DFT results

With r2SCAN+U, we obtain for Ba4CaCu2V4F28 [C2] an other spins edge below the valence band top of 1.48 eV and an other spins edge above the conduction band bottom of 0.74 eV.
With r2SCAN+rVV10, we obtain for LiTlHgF4 [P21/m] a hole mass (along b) of 1.2 m_e, a hole mass (at 13° from the normal to the ab plane) of 7.1 m_e and a hole mass (at 13° from a) of 26 m_e.
With r2SCAN+U+rVV10, we obtain for Rb3KMn2Cl8 [P-3m1] a mean spins with what they induce (Mn) of 5 μB.
Calculations on Mg3Ru2 [P4132] with DFT-r2SCAN yield a unscreened plasma energy of free electrons of 2.11 eV, a lowest plasmon of 13.22 eV, a sunlight absorbed by an opaque piece of 43 %, a daylight through a 10 nm film of 15 % and a mean interband ε2 from 800 to 2500 nm of 35.
Calculations on TaCu2Zn3 [P4/mmm] with DFT-r2SCAN yield a bulk modulus of 149 GPa.
With r2SCAN+rVV10, we obtain for Rb4MgBr6 [R-3c] a distance to the next valence band of 0.00 eV.
Calculations on La2O2(O2) [Amm2] with DFT-r2SCAN yield a distance to the next valence band of 0.63 eV.
With r2SCAN+rVV10, we obtain for AgCd2GaSe4 [Cm] a mean electron effective mass of 0.08 m_e.
Calculations on AgCl3 [R-3m] with r2SCAN+rVV10 yield a field gradient Vzz (Ag) of -0.83 ×10²¹ V/m² and a field gradient's asymmetry (Ag) of 0.00.
With DFT-r2SCAN, we obtain for Sc5CuAu4 [P4/mmm] an electrons per atom (filled shells, Sc 3d) of 1.9, a band centre from the Fermi level (filled shells, Sc 3d) of -2.31 eV, an electrons per atom (filled shells, Cu 3d) of 9.7, a band centre from the Fermi level (filled shells, Cu 3d) of -3.20 eV, an electrons per atom (filled shells, Au 5d) of 9.6 and a band centre from the Fermi level (filled shells, Au 5d) of -5.25 eV.
Calculations on Y2CrGaC [P4/mmm] with DFT-r2SCAN yield an absorption of a small sphere in water (400 to 700 nm) of 15 μm²/μm³ and an absorption of a small sphere in water (700 to 1350 nm) of 5.6 μm²/μm³.
Calculations on CoGaTeO6 [C2/c] with r2SCAN+U yield a mean Bader charge (Co) of 1.83 e, a mean Bader charge (Ga) of 2.02 e, a mean Bader charge (Te) of 3.43 e and a mean Bader charge (O) of -1.21 e.
Calculations on CdMn5Cl12 [C2/m] with r2SCAN+U+rVV10 yield a net magnetic moment of 0.3 μB/atom.
With DFT-r2SCAN, we obtain for SrCoIO6 [P312] a r2SCAN gap without the coupling of 2.21 eV.
Calculations on BaPd3Zn9 [C2/m] with DFT-r2SCAN yield a permittivity at 633 nm (ε1) of -11 and a permittivity at 633 nm (ε2) of 14.
With DFT-r2SCAN, we obtain for V2MoPd9 [P4/mmm] a plasma frequency of 3.16 eV, a rms Fermi velocity of 3.02 ×10⁵ m/s, a resistivity times mean free path of 16.1 ×10⁻¹⁶ Ω m², a lowest plasma frequency of 3.13 eV, a highest plasma frequency of 3.18 eV and a resistivity times mean free path along best axis of 15.8 ×10⁻¹⁶ Ω m².
Calculations on TiNbAuGa [Pmmm] with DFT-r2SCAN yield a width of hyperbolic range of 0.00 eV and a mean interband ε2 from 800 to 2500 nm of 44.
With DFT-r2SCAN, we obtain for BaZnSnF6 [P3] a mean electron effective mass of 0.84 m_e.
With DFT-r2SCAN, we obtain for NiPdSe3 [P21/m] a mean Bader basin volume (Ni) of 12.2 Å³, a mean Bader basin volume (Pd) of 18.1 Å³ and a mean Bader basin volume (Se) of 24.2 Å³.
Calculations on RbMnP3O9 [R3] with r2SCAN+U shifted to the HSE06 gap yield an onset of direct absorption at 1 per μm of 6.45 eV, a calculated onset above band gap of 1.17 eV, an onset of direct absorption at 10 per μm of 8.46 eV, a direct absorption at 589 nm of 0.00 per μm and an efficiency of an ideal solar cell 0.5 μm thick by direct absorption of 0.0 %.
With r2SCAN+rVV10, we obtain for TlDyIn2Cl6 [R3] a mean electron effective mass of 1.10 m_e.
Calculations on RbLiBa2I6 [R3] with r2SCAN+rVV10 yield a mean Bader basin volume (Rb) of 29.1 Å³, a mean Bader basin volume (Li) of 4.5 Å³, a mean Bader basin volume (Ba) of 30.4 Å³ and a mean Bader basin volume (I) of 59.6 Å³.
With DFT-HSE06, we obtain for Sr2TiO4 [P21/c] a calculated band gap of 5.9 eV. In the lab, Sr2TiO4 (I4/mmm) shows a band gap of 3.52 eV (powder, 295 K, diffuse reflectance).
Calculations on NiTeSe [P3m1] with r2SCAN+rVV10 yield a formation energy of -0.3 eV/atom.